Simulation summary

compound  symmetry  case  theory  remark  result  expt.
CdHgZn2Se3Te  P1  -  BEEF-vdW  -  highest zone-centre vibration of the computed cell 191.9 cm⁻¹  -
AlSiCN  P3m1  -  RPA@r²SCAN  -  formation energy -0.94 eV per atom  -
PbTi2SnO6  Amm2  +3.6% (001) biaxial strain, out-of-plane dimension fixed  DD-PBE0  -  computed smallest direct gap 2.738 eV  -
CuNiAgIn2  Cm  -  PBEsol  -  density of states within about 0.4 eV of the Fermi level 0.432 states/eV per atom  -
Li2HgCl3I  P1  -  rev-vdW-DF2  -  computed band gap 2.06 eV  -
Rb2MnI4  I4/mmm  -1.5% biaxial strain in the (001) plane  MACE-MPA-0 (machine-learned potential)  -  volume 44.1 Å³ per atom  -
CsRb3TeHI  Imm2  [100], [010] shear strain component = +1.5%  r²SCAN+D4  -  mean electronic relative permittivity 3.188; long-wavelength refractive index (mean over directions) 1.786  -
LiZn3  P6_3/mmc  -  HSE12s  -  density of states within about 0.2 eV of the Fermi level 0.228 states/eV per atom  -
Ba2PSbO6  Fm-3m  -  PBEsol  -  lowest optical phonon at the zone centre (negative if imaginary) -76.20 cm⁻¹; mean electronic relative permittivity 5.739; long-wavelength refractive index (mean over directions) 2.396; birefringence (extraordinary less ordinary index) 0.000  -
Ni2CuAl3  Cmmm  -  mBEEF  -  density of states within about 0.2 eV of the Fermi level 0.257 states/eV per atom  -
silver tetracyanoborate (AgBC4N4)  P-43m  -2% [001] uniaxial strain  PBEsol  -  energy relative to the unstrained cell 0.172 meV/atom; uniaxial stress, positive in tension -0.148 GPa  -
rutile germanium dioxide  -  +1.6% [110] uniaxial strain  PBEsol  -  energy relative to the unstrained cell 2.814 meV/atom; uniaxial stress, positive in tension 6.178 GPa  -
Ta3GeC  Cmcm  -  PBEsol  -  lowest optical phonon at the zone centre (negative if imaginary) 83.03 cm⁻¹  -
Pb3Hg2S3Te2  R3m  -  PBEsol  -  computed band gap 0.00 eV  -
KCuS  P-6m2  -  SG4  -  elastic Debye temperature 341.5 K  -
AsPO4  Cmcm  -  r2SCAN  doubtful: two programs disagree under PBEsol  lowest optical phonon at the zone centre (negative if imaginary) -102.0 cm⁻¹  -
Pt3Au6Zn2Hg  Cmm2  -  HSE06  -  computed band gap 0.00 eV  -
HfTaMo2  P4/mmm  -  PET-OMAD-S (machine-learned potential)  -  bulk modulus 171 GPa  -
HfZrN2  I4_1/amd  -  PBEsol  -  bulk modulus 277 GPa  -
Y2Ni4Ge2SbAs  Amm2  -  PBEsol  -  bulk modulus 125 GPa  -
Hf4Nb3  I4/mmm  -  PET-OMat-S (machine-learned potential)  -  formation energy 0.11 eV per atom  -
Ba2HgAsSb  P2_1/m  -  PET-OMAD-S (machine-learned potential)  -  formation energy -0.85 eV per atom  -
Mg3ZnS4  Cmmm  -  HSE06  -  computed band gap 2.27 eV  -
CsRbCd2P2  P4mm  +0.8% biaxial strain parallel to (001)  HSE06  without LO-TO splitting  highest zone-center phonon frequency 242 cm⁻¹  -
strontium titanate (SrTiO3)  R3c  -  DD-RSH-CAM  -  computed smallest direct gap 4.717 eV  SrTiO3 (perovskite, Pm-3m): smallest direct gap = 3.75 eV (ellipsometry)
LaAu4In  F-43m  -  HSE06  -  volume 21.2 Å³ per atom  -
InGa5ScSb7  R3m  -  revPBE0+SOC  -  volume 31.2 Å³ per atom  -
Li2ClI  I-42d  -3% biaxial strain parallel to (001)  PBE0  -  computed smallest direct gap 6.312 eV  -
MgGa2SiN4  I-42m  under 6 GPa  evGW0@r²SCAN  -  computed smallest direct gap 5.264 eV  -
LaZnSi  P-6m2  +1% biaxial strain parallel to (0001)  PBEsol  without LO-TO splitting  highest zone-center phonon frequency 312 cm⁻¹  -
Hg2Zn5S5Te2  R3m  -  PET-OMat-S (machine-learned potential)  -  shear modulus (Hill average) 22.26 GPa; Young's modulus (Hill average) 58.49 GPa; elastic constant C11 80.54 GPa; elastic constant C12 39.23 GPa; elastic constant C13 32.74 GPa; elastic constant C33 102.3 GPa  -
TiSi2Se6  P-31m  -  MACE-MPA-0 (machine-learned potential)  -  formation energy -0.37 eV per atom  -